Calculated properties

compound, symmetry, experiment, functional, remark, formation energy [eV/atom]
Cu3Ga2AlO6 (copper gallium aluminum oxide), C2/m, -, SevenNet-0 (machine-learned potential), -, -1.61
Ge2Sb2Se2Te3, Cm, -, DFT-r2SCAN, doubtful: it includes the strain energy of another functional's geometry, -0.08
RuGe, F-43m, -, MACE-MPA-0 (machine-learned potential), -, 0.48
6H-SiC, P63mc, "formation enthalpy = -65.2 kJ/mol, or -0.338 eV/atom (6H, 298 K)", r2SCAN+rVV10, doubtful: it includes the strain energy of another functional's geometry, -0.36
TaRuN2 (tantalum ruthenium nitride), P-6m2, -, DFT-PBE, -, -0.26
FeCoF4 (iron cobalt fluoride), Cmmm, -, DFT-PBE, -, -1.80
ZrPtP2Cl2, Pm, -, vdW-DF-cx, doubtful: it includes the strain energy of another functional's geometry, -0.96
K2TaNbO6 (potassium tantalum niobium oxide), Fm-3m, -, DFT (LDA), doubtful: it includes the strain energy of another functional's geometry, -2.94
KAlZr2O6, Amm2, -, DFT-r2SCAN, -, -3.09
Zr2CP, P4/mmm, -, DFT (LDA), doubtful: it includes the strain energy of another functional's geometry, -0.95
Zn2SeTe, Pm, -, DFT-r2SCAN, -, -0.69
Pt4GeSi, P-6m2, -, DFT-PBE, -, -0.32
NdAuOS, P4/nmm, -, DFT-PBEsol, -, -1.81
In5Al3N4P4, P3m1, -, DFT-PBE, -, -0.15
B2 HfRu, -, formation enthalpy = -183.6 kJ/mol (calorimetry), DFT-PBEsol, -, -0.77
cubic NdNiO3, -, -, DFT-PBEsol, not the ground state, -2.15